Q: What does MACE-MPA-0 (machine-learned potential) give for ordered Cd0.625Hg0.375Se0.75Te0.25 in No. 160 (-1.5% uniaxial strain along [1-100])?
A: The strain-induced change in total energy is 0.824 meV atom⁻¹ and the uniaxial stress (tension positive) is -0.535 GPa.

Q: What does r2SCAN+rVV10 give for Sr2Au4AgSn3 in No. 115?
A: The D(E) averaged from about 0.2 eV below to about 0.2 eV above EF is 0.339 states/eV per atom.

Task: estimate the AM05 result for Ti3Co4 in No. 139.
Answer: average volume per atom 12 Å3/atom

Task: estimate the LDA result for CuInI4 in No. 12 (at 4 GPa).
Answer: calculated band gap 0.0 eV

Q: What does HSE06 give for Pt7NiGe4 in C2/m (on the lattice of Co7NiGe4) (remark: doubtful: it relaxed to a cell whose proportions differ from the given one's by over 8%)?
A: The D(E) averaged from about 0.4 eV below to about 0.4 eV above EF is 0.292 states/eV per atom.

Task: estimate the PBEsol result for Ca2MnWO6 in No. 14.
Answer: lattice parameter along the a axis 5.406 angstrom, lattice constant b 5.631 angstrom, c-axis length 9.410 angstrom, mass per unit volume 5.855 g/cc, average nearest-neighbor distance 2.026 angstrom and conventional-cell β 124.8 °
Experimentally, Ca2MnWO6 (P21/c) has a = 5.456 Å (295 K, X-ray powder diffraction, on the paper's own axes).

Task: estimate the r²SCAN result for ordered Sr2InHg3Sn1.5Ge2.5 in No. 42.
Answer: average volume per atom 26 Å3/atom

Q: What does PET-OMat-S (machine-learned potential) give for Zr2As2Te in No. 71?
A: The softest optical mode frequency at q = 0 (negative if unstable) is 46.86 cm^-1.

Q: What does PBE0 give for Ga2SnTe in No. 122 (+3% uniaxial strain along [100])?
A: The calculated smallest direct gap is 0.997 eV.

Q: What does PBEsol give for AuCu5 in No. 59?
A: The average volume per atom is 12 Å3/atom.

Q: What does GFN1-xTB (tight binding) give for ordered In0.75Ga0.125Al0.125N in No. 156 (+1.2% biaxial strain in the (0001) plane)?
A: The strain-induced change in total energy is 2.151 meV atom⁻¹ and the average in-plane stress (tensile positive) is 1.765 GPa.

Task: estimate the LDA result for Ca4Zn2N2BiSb in P4/mmm (P4/mmm order with 100% unlike pairs).
Answer: calculated band gap 0.0 eV

Q: What does PET-MAD-S 1.6 (machine-learned potential) give for Lu2CS in R-3m?
A: The softest optical mode frequency at q = 0 (negative if unstable) is 106.5 cm^-1.

Task: estimate the mBEEF result for SrAuTeF in No. 129.
Answer: hole effective mass (harmonic mean over directions) 0.447 mₑ

Q: What does HSE06 give for ordered ZnS0.25Se0.25Te0.5 in No. 115?
A: The calculated smallest direct gap is 1.973 eV.

Task: estimate the r²SCAN result for Pt9AuSn2 in No. 123 (+2% biaxial strain in the (001) plane) (remark: doubtful).
Answer: strain-induced change in total energy 6.514 meV atom⁻¹